Task: estimate the AM05 result for BiSb (space group R3m).
Answer: enthalpy of formation -0.01 eV/atom

Task: estimate the PBE result for GaInAl₂N₄ (space group P4/mmm, no. 123) (remark: doubtful: it includes the strain energy of another functional's geometry).
Answer: enthalpy of formation -0.36 eV/atom

Task: estimate the PBE result for Nd₂Co₂Pt₆As (space group Amm2, no. 38).
Answer: enthalpy of formation -0.66 eV/atom

Experiment gives Cu2NiSn (alloy, Fm-3m) a formation enthalpy of -56.39 kJ/mol (298 K, tin solution drop calorimetry).
Q: What does PET-OMat-S (machine-learned potential) give for Cu₂NiSn (space group Pm, no. 6)?
A: The enthalpy of formation is -0.06 eV/atom.

Task: estimate the PW91 result for Pb₂HfSnO₆ (space group P4/mmm, no. 123) (remark: doubtful: it includes the strain energy of another functional's geometry).
Answer: enthalpy of formation -1.94 eV/atom

Task: estimate the rev-vdW-DF2 result for Re₄SeTe₇ (space group P3m1, no. 156).
Answer: enthalpy of formation 0.19 eV/atom

Task: estimate the PBE+U result for Cr2AuO4 (space group Fd-3m).
Answer: enthalpy of formation -1.63 eV/atom

Q: What does PBEsol give for Mg₂PbSnS₄ (space group Cmmm, no. 65)?
A: The enthalpy of formation is -0.87 eV/atom.

Q: What does PBEsol give for PbSiC₂ (space group P3m1, no. 156)?
A: The enthalpy of formation is 0.86 eV/atom.

In experiments on Si2N2O (Cmc21), the formation enthalpy is -925 kJ/mol (sinoite, 298.15 K).
Q: What does LDA give for disilicon dinitride oxide (Si₂N₂O) (space group Cmc2₁, no. 36) (remark: doubtful: it includes the strain energy of another functional's geometry)?
A: The enthalpy of formation is -1.91 eV/atom.

Task: estimate the LDA result for SrCa6Pb (space group P4/mmm).
Answer: enthalpy of formation -0.20 eV/atom

Q: What does vdW-DF-C09 give for NaBa₂LaTi₄O₁₂ (space group P4/mmm, no. 123) (remark: doubtful: it includes the strain energy of another functional's geometry)?
A: The enthalpy of formation is -3.53 eV/atom.